Compound	Symmetry	Case	measured	Method	Remark	Volume [Å³/atom]
titanic chloride	#13	-	TiCl4 (P21/c): volume 29.62 Å³/atom (150 K, diffraction)	optB88-vdW	-	24.7
HfTlAlBi₂	#115	biaxial ε_∥ = -0.8%, (100) plane	-	DFT (PBEsol)	-	30.6
MgZn₃O₄	#38	uniaxial [010] strain of -2.4%	-	r2SCAN+D3(BJ)	-	11.6
Li5PS4Cl2	Amm2	+1% biaxial strain in the (001) plane	-	r2SCAN meta-GGA	-	18.6
Mg₂SrSn₂S₅	#139	-	-	DFT (PBE)	-	23.2
BiRuO3	P4mm	-	-	PET-OMat-S (machine-learned potential)	-	13.1
Ce₂SnO₆	#164	-	-	BLYP+U	-	13.6
monoclinic soda ash	-	biaxial ε_∥ = -1.5%, (001) plane	unstrained Na2CO3 (C2/m): volume 11.39 Å³/atom (110 K, diffraction)	r2SCAN meta-GGA	-	11.1
cubic monostrontium ruthenate	#221	-	SrRuO3 (Pnma): volume 12.08 Å³/atom (diffraction)	DFT (PBEsol)	doubtful	11.9
Sn3GeO8	C2/m	-0.8% uniaxial strain along [010]	-	rigid-ion Morse (force field)	-	11.2
InGa₂N₃	#119	-	-	DFT (PBEsol)	-	12.6
GeSi2	Imm2	-	-	GFN1-xTB (tight binding)	-	22.7
ZnPb	Pm-3m	-	-	DFT (PBE)	-	24.5
ZnSnS₂	#129	2 GPa	-	DFT-LDA	-	21.2
bismuth scandium oxide	#99	16 GPa	BiScO3 (C2) at ambient pressure: volume 13.73 Å³/atom (diffraction)	DFT-LDA	-	12.1
Mg₃HgS₄	#156	-	-	r2SCAN meta-GGA	-	23.4
Ni8GeSi7	Cm	-	-	DFT (PBEsol)	-	12.0
Zn2Hg2S3Se	Pmm2	-0.8% uniaxial strain along [100]	-	DFT (PBE)	-	24.1
Ag₂ClBr	#166	biaxial ε_∥ = +1.5%, (0001) plane	-	DFT (PBE)	-	23.6
aluminium antimonide	-	biaxial ε_∥ = +3%, (001) plane	unstrained AlSb (F-43m): volume 28.86 Å³/atom (diffraction)	SCAN	-	30.3
Fe₂Co₃Ag₃	#99	uniaxial [001] strain of +0.75%	-	EAM (force field)	-	13.7
SnBi₅	#189	-	-	DFT (PBE)	-	31.9
silicon dioxide	#180	4 GPa	SiO2 (P6222) at ambient pressure: volume 13.23 Å³/atom (diffraction)	PET-OMAD-S (machine-learned potential)	-	13.4
cubic SrVO₃	-	ferromagnetically ordered	SrVO3 (Pm-3m): volume 11.32 Å³/atom (diffraction)	LAK	doubtful	11.7